According to HSE06 hybrid DFT, TlUF6 (Fm-3m) has a maximum absolute local magnetic moment on U (atomic-sphere integration) of 0.87 μB.

At the HSE06 hybrid DFT level, Ca4IrO6 (R-3c) shows a maximum absolute local magnetic moment on Ir (atomic-sphere integration) of 0.50 μB. Experimentally, it has an ordered moment of 0.42 μB (for Ir, 4 K, neutron powder diffraction).

According to HSE06 hybrid DFT, Ca3CoNb2O9 (P21/c) has a maximum absolute local magnetic moment on Co (atomic-sphere integration) of 2.64 μB.

At the HSE06 hybrid DFT level, Na6CoF8 (Fm-3m) shows a maximum absolute local magnetic moment on Co (atomic-sphere integration) of 2.65 μB.

At the HSE06 hybrid DFT level, BiMgF6 (P-31c) shows a maximum absolute local magnetic moment on Bi (atomic-sphere integration) of 0.16 μB and a maximum absolute local magnetic moment on F (atomic-sphere integration) of 0.12 μB.

At the HSE06 hybrid DFT level, Ba2IrF8 (C2/m) shows a maximum absolute local magnetic moment on Ir (atomic-sphere integration) of 0.53 μB.

At the HSE06 hybrid DFT level, C28H22Cl2CuN6O2S2 (P-1) shows a maximum absolute local magnetic moment on Cu (atomic-sphere integration) of 0.67 μB.

At the HSE06 hybrid DFT level, FeOF (Pmc21) shows a maximum absolute local magnetic moment on Fe (atomic-sphere integration) of 3.92 μB and a maximum absolute local magnetic moment on O (atomic-sphere integration) of 0.12 μB. Measurements on FeOF (P42/mnm) find an ordered moment of 4.8 μB (for Fe, 4.2 K).

At the HSE06 hybrid DFT level, CuGaRhO4 (Imma) shows a maximum absolute local magnetic moment on Cu (atomic-sphere integration) of 0.75 μB.

According to HSE06 hybrid DFT, M-type hexaferrite BaFe12O19 has a maximum absolute local magnetic moment on Fe (atomic-sphere integration) of 4.01 μB and a maximum absolute local magnetic moment on O (atomic-sphere integration) of 0.39 μB. In experiments on it, the ordered moment is 4.27 μB (single crystal, for Fe, 4 K, single-crystal neutron diffraction).

At the HSE06 hybrid DFT level, Co3O5F (P2/m) shows a maximum absolute local magnetic moment on Co (atomic-sphere integration) of 0.81 μB and a maximum absolute local magnetic moment on O (atomic-sphere integration) of 0.45 μB.

According to HSE06 hybrid DFT, C8H5NiS5 (P21) has a maximum absolute local magnetic moment on Ni (atomic-sphere integration) of 0.53 μB.

At the HSE06 hybrid DFT level, Rb2UBr2Cl4 (C2/m) shows a maximum absolute local magnetic moment on U (atomic-sphere integration) of 1.87 μB.

According to HSE06 hybrid DFT, AgCoAsO4 (I-4) has a maximum absolute local magnetic moment on Co (atomic-sphere integration) of 2.54 μB.

At the HSE06 hybrid DFT level, Rb2NaCrO4 (P21) shows a maximum absolute local magnetic moment on Cr (atomic-sphere integration) of 0.77 μB.

At the HSE06 hybrid DFT level, SmCoAsO (P4/nmm) (remark: 4f moments left out) shows a maximum absolute local magnetic moment on Co (atomic-sphere integration) of 0.79 μB.